DFT results

Formula & Space group & System & experimental value & Theory & Remark & Result \\
\hline
nitratine (NNaO₃) & - & ε_biax = +1.5% in the (0001) plane & - & SevenNet-l3i5+D3(BJ) (machine-learned potential) & - & total energy per atom referenced to zero strain 1.081 meV per atom; mean in-plane normal stress in the tension-positive convention 0.921 GPa \\
Co₂NiSi₄Ti₂ & #156 & ε_biax = +1.5% in the (112̄0) plane & - & MACE-MPA-0 (machine-learned potential) & - & total energy per atom referenced to zero strain 3.959 meV per atom; mean in-plane normal stress in the tension-positive convention 2.934 GPa \\
GeSi3 & P3m1 & - & - & GFN1-xTB (tight binding) & - & softest optical mode frequency at q = 0 (negative if unstable) 76.39 1/cm \\
HgMn & #221 & lattice parameters set to MnZn values & - & GGA-PBE & - & N(E) within ~0.2 eV of E_F 0.775 states/eV per atom; average electron speed at the Fermi level 2.807 10⁵ m/s; spin polarisation of the electronic states near the Fermi level -48.03 %; max. atomic spin moment m_s 2.658 μ_B \\
C49 Si₂Zr & - & +1% biaxial strain in (001), no Poisson relaxation & - & GGA-PBEsol & - & N(E) within ~0.2 eV of E_F 0.237 states/eV per atom; total energy per atom referenced to zero strain 3.071 meV per atom; mean in-plane normal stress in the tension-positive convention 2.910 GPa \\
SnZr2N4 & Imma & - & - & PET-MAD-S 1.6 (machine-learned potential) & - & cell volume per atom 13.4 Å³ per atom \\
AsGaInSb & #24 & - & - & GGA-PBE & - & Voigt–Reuss–Hill shear modulus 26.42 GPa; Young's modulus E in the Hill approximation 66.55 GPa; Voigt-Reuss-Hill Poisson ratio ν_VRH 0.260; hardness (Vickers, empirical estimate) 3.989 GPa; polycrystalline longitudinal sound velocity 3.909 km/s; S-wave velocity of the polycrystalline material 2.228 km/s \\
Al₂AsSb & #160 & ε_biax = +2.4% in the (101̄0) plane & - & DFT-LDA & - & cell volume per atom 26.1 Å³ per atom \\
Cr₃Si & #223 & ε_biax = -2.4% in the (111) plane & - & GGA-PBE & - & N(E) within ~0.2 eV of E_F 0.690 states/eV per atom; total energy per atom referenced to zero strain 22.50 meV per atom; mean in-plane normal stress in the tension-positive convention -12.82 GPa \\
Fe₃RuSn₄ & #146 & - & - & PET-OMat-S (machine-learned potential) & - & softest optical mode frequency at q = 0 (negative if unstable) 70.04 1/cm \\
Se₄SiSn & #5 & - & - & HSE06@PBE & - & computed minimum vertical band gap 1.790 eV \\
MnBi2Te4 & R-3m & +3% biaxial strain in the (0001) plane & - & rev-vdW-DF2 & - & strain along the (0001) plane normal -3.337 % \\
Cs2SnBr3I3 & Fmm2 & +4.5% shear strain between [001] and [010] & - & GGA-PBEsol & - & nearest-neighbor distance averaged over all atoms 2.988 Å; shortest center-to-vertex distance in the I coordination polyhedron 2.848 Å; distance from I to its farthest first-shell neighbor 2.857 Å \\
KTlAl2H8 & Cmmm & - & - & RPBE & doubtful & electron band mass 0.41 m0 \\
Hf₂Li₂O₅ & #123 & - & - & GGA-PBE & - & cell volume per atom 13.6 Å³ per atom \\
AlCCrNb & #186 & - & - & DFT-LDA & - & computed bandgap energy 0.00 eV \\
Pb₅S₅Se₂Sn₂ & #160 & ε_biax = +3% in the (101̄0) plane & - & PET-OMAD-S (machine-learned potential) & - & total energy per atom referenced to zero strain 9.478 meV per atom; mean in-plane normal stress in the tension-positive convention 1.911 GPa \\
MgNd & #123 & ε_biax = +2% in the (001) plane & MgNd (Pm-3m): ordered moment = 2.56 μB (for Nd, give or take 0.1, at 1.6 K, by neutron diffraction, on a powder) & GGA-PBEsol & - & N(E) within ~0.4 eV of E_F 3.554 states/eV per atom; max. atomic spin moment m_s 3.251 μ_B; total energy per atom referenced to zero strain 1.960 meV per atom; mean in-plane normal stress in the tension-positive convention 0.618 GPa \\
BrClInK & #38 & - & - & optB88-vdW & - & hole effective mass m_h* harmonically averaged over directions 0.404 m0 \\
AgAl & #65 & at a pressure of 10 GPa & - & GGA-PBE & - & N(E) within ~0.2 eV of E_F 0.257 states/eV per atom; average electron speed at the Fermi level 10.38 10⁵ m/s \\
Mo₂Si₆W & #21 & ε_biax = +0.75% in the (010) plane & - & rSCAN & doubtful: the gap is so narrow that the bands may be crossed or inverted & computed minimum vertical band gap 0.659 eV \\
Ca₇Co₂O₁₂V & #155 & - & - & PBE+U & - & max. atomic spin moment m_s 1.050 μ_B \\
IrMn₃ & #194 & uniaxial strain ε = +1.5% along [11̄00] & - & GGA-PBE & - & cell volume per atom 11.8 Å³ per atom \\
Ag₂Cu₃Se₄ & #215 & ε_biax = -0.8% in the (001) plane & - & GGA-PBEsol & - & mass density 6.361 g/cm3; nearest-neighbor distance averaged over all atoms 2.480 Å; shortest center-to-vertex distance in the Se coordination polyhedron 2.472 Å; distance from Se to its farthest first-shell neighbor 2.494 Å; strain along the (001) plane normal 1.292 % \\
Ta2Nb2Si3Ge & Pm & +0.75% biaxial strain in the (001) plane & - & TPSS & - & computed bandgap energy 0.00 eV \\
orthorhombic perovskite BaO₃Ti & - & ε_biax = +0.75% in the (010) plane & unstrained BaO3Ti (Amm2): volume = 12.85 Å³/atom (diffraction) & rigid-ion Morse (force field) & doubtful & cell volume per atom 13.0 Å³ per atom \\
Al₃AsGa₃P₅ & #156 & ε_biax = +1% in the (0001) plane & - & RPBE & - & hole effective mass m_h* harmonically averaged over directions 0.312 m0; total energy per atom referenced to zero strain 2.248 meV per atom; mean in-plane normal stress in the tension-positive convention 1.660 GPa \\
O₅SbTa & #6 & - & - & PET-MAD-S 1.6+D3(BJ) (machine-learned potential) & - & softest optical mode frequency at q = 0 (negative if unstable) 60.67 1/cm \\
N₃Ti₂Zr & #164 & uniaxial strain ε = +0.75% along [0001] & - & rev-vdW-DF2 & - & N(E) within ~0.2 eV of E_F 0.372 states/eV per atom; total energy per atom referenced to zero strain 0.627 meV per atom; uniaxial stress (+ tensile, − compressive) 2.547 GPa \\
B₂V₃ & #127 & applied [001]–[100] shear of +1.5% & - & PET-MAD-S 1.6 (machine-learned potential) & - & total energy per atom referenced to zero strain 1.299 meV per atom; τ 2.876 GPa \\
AlAs₂Ga & #21 & - & - & PET-OMat-S (machine-learned potential) & - & cell volume per atom 23.7 Å³ per atom \\
rock-salt MgS & Fm-3m & -0.5% uniaxial strain along [001] & unstrained MgS (Fm-3m): volume = 17.61 Å³/atom (diffraction) & SevenNet-l3i5 (machine-learned potential) & - & cell volume per atom 17.8 Å³ per atom \\